DFT results

With DFT (r2SCAN), we obtain for bismuth indate (space group Pna21, #33) (-1.2% biaxial strain in the (001) plane) (remark: without LO-TO splitting) a highest zone-center phonon of 610 cm-1.
With PET-OMat-S+D3(BJ) (machine-learned potential), we obtain for AlGaSSe2 (space group R3m) a bulk modulus of 42 GPa.
Calculations on K2ZnO2 (space group I4/mmm, #139) with DFT (LDA) yield a lowest optical phonon at the zone centre (negative if imaginary) of 71.77 cm⁻¹.
Calculations on NiCuAg3 (space group Cm, #8) (at 8 GPa) with EAM (force field) (remark: without LO-TO splitting) yield a highest zone-center phonon of 211 cm-1.
Calculations on BaAuO2 (space group C2/m, #12) with SevenNet-0 (machine-learned potential) yield a volume of 24.5 Å³/atom.
With GFN1-xTB (tight binding), we obtain for CaF2-type nickel disilicide (+2% biaxial strain in the (001) plane) a volume of 15.0 Å³/atom. In the lab, unstrained NiSi2 (Fm-3m) shows a volume of 13.17 Å³/atom (diffraction).
Calculations on HfP2O6F2 (space group P-3m1, #164) with HSE06+D3 yield a lattice constant a of 5.403 Å, a density of 4.070 g/cm³ and a mean distance to the nearest neighbour of 1.558 Å.
With DFT-PBEsol, we obtain for AlB2N2P (space group I-4m2, #119) a lowest optical phonon at the zone centre (negative if imaginary) of 275.2 cm⁻¹, a mean lattice thermal conductivity at 300 K of 64.59 W/(m K), a lattice thermal conductivity across the c axis at 300 K of 73.65 W/(m K) and a mean lattice thermal conductivity at 300 K with a single isotope of each element of 66.41 W/(m K).
Calculations on PtNO2F6 (space group Cmmm, #65) (at 3 GPa) with TM yield a density of states within about 0.2 eV of the Fermi level of 0.574 states/eV per atom, a spin polarisation near the Fermi level of -81.15 % and a largest spin moment on one atom of 0.464 μB.
Calculations on bismuth oxyselenide (space group I4/mmm, #139) (+1% uniaxial strain along [100]) with DFT-PBEsol yield a lowest optical phonon at the zone centre (negative if imaginary) of 45.33 cm⁻¹, a mean lattice thermal conductivity at 300 K of 2.430 W/(m K), a lattice thermal conductivity across the c axis at 300 K of 2.900 W/(m K), a lattice thermal conductivity along the c axis at 300 K of 1.491 W/(m K) and a mean lattice thermal conductivity at 300 K with a single isotope of each element of 2.446 W/(m K). When unstrained Bi2O2Se (I4/mmm) is measured, the thermal conductivity is 1 W/(m K) (polycrystal, 295 K, measured total). When unstrained Bi2O2Se (I4/mmm) is measured, the thermal conductivity is 1.74 W/(m K) (single crystal, in the basal plane, 300 K, frequency-domain thermoreflectance) and the thermal conductivity is 0.92 W/(m K) (single crystal, along c, 300 K, frequency-domain thermoreflectance).
With DFT-PBEsol, we obtain for Ta2Mo2CN3 (space group Pm, #6) (remark: without LO-TO splitting) a highest zone-center phonon of 694 cm-1.
Calculations on MgScMoO4 (space group Imma, #74) with r²SCAN+D3(BJ) yield a volume of 11.3 Å³/atom.
Calculations on ordered Ba2Sn0.5Si0.5S4 (space group Pm, #6) with PET-OMat-S (machine-learned potential) yield a highest zone-centre vibration of the computed cell of 498.4 cm⁻¹.
With DFT-PBEsol, we obtain for Cd3Zn2Se3STe (space group Cm) (+1% uniaxial strain along [010]) a volume of 26.0 Å³/atom.
With optPBE-vdW, we obtain for NbWRu6Si4 (space group I4/mmm, #139) a density of states within about 0.4 eV of the Fermi level of 0.533 states/eV per atom.
With r²SCAN+SOC, we obtain for MgHf2C (space group R-3m, #166) a volume of 18.0 Å³/atom.
Calculations on CdZn5SSe5 (space group Cm, #8) (+3.6% shear strain between [001] and [010]) with DFT-PBEsol (remark: doubtful) yield a mean electronic relative permittivity of 7.164 and a long-wavelength refractive index (mean over directions) of 2.677.
Calculations on Nb5Cr (space group Cmmm, #65) with DFT-PBEsol (remark: without LO-TO splitting) yield a highest zone-center phonon of 247 cm-1.
With DFT-PBEsol, we obtain for half-Heusler HfPtGe (space group F-43m, #216) (+1.2% uniaxial strain along [001]) an energy relative to the unstrained cell of 1.045 meV/atom and a uniaxial stress, positive in tension of 1.508 GPa.
Calculations on Ca5B3O9F (space group Cm, #8) (-0.75% uniaxial strain along [010]) with DFT (r2SCAN) yield a longest distance from F to its first shell of neighbours of 2.455 Å and a mean transverse strain of 0.202 %.
With hybrid DFT (HSE06), we obtain for TaGe (space group P-6m2, #187) a volume of 16.7 Å³/atom.
With DFT (r2SCAN), we obtain for Ga2AlNP2 (space group I-4m2, #119) (-3.6% biaxial strain in the (001) plane, other dimensions held) a mean distance to the nearest neighbour of 2.140 Å, a shortest distance from N to its first shell of neighbours of 2.017 Å and a longest distance from N to its first shell of neighbours of 2.017 Å.
With DFT-PBEsol, we obtain for La2TiO5 (space group Cmcm, #63) a formation energy of -3.28 eV/atom.
With DFT (LDA), we obtain for SrCdSbH (space group P3m1) a hole mass (harmonic mean over directions) of 0.194 m_e.
With HSE06+BSE, we obtain for KSc2NbO6 (space group R3, #146) (on the lattice of KLu2NbO6) a binding energy of the lowest direct exciton of 0.896 eV, an energy of the lowest bright exciton of 4.276 eV and a refractive index at 589 nm with excitons of 2.183.
Calculations on CrB3 (space group R-3m) (on the lattice of WB3) with HSE03 yield a computed band gap of 0.00 eV.
With DFT-PBEsol, we obtain for Sr2AsBr (space group C2/m, #12) a mean electronic relative permittivity of 6.062 and a long-wavelength refractive index (mean over directions) of 2.462.
With DFT (r2SCAN), we obtain for La2InNiB2N2 (space group P-4m2, #115) a formation energy of -0.89 eV/atom.
With MACE-MPA-0 (machine-learned potential), we obtain for copper gallium sulfide (space group R-3m, #166) a lowest optical phonon at the zone centre (negative if imaginary) of 74.31 cm⁻¹.
Calculations on ordered ScSb0.5As0.5 (space group R-3m, #166) with DFT (r2SCAN) yield a volume of 22.9 Å³/atom.
With DFT (r2SCAN), we obtain for Zn7Se2Te5 (space group C2/m, #12) a density of states within about 0.4 eV of the Fermi level of 0.178 states/eV per atom.
Calculations on ordered K0.25Rb0.75SrBi (space group I4mm, #107) with hybrid DFT (HSE06) yield a computed band gap of 1.16 eV.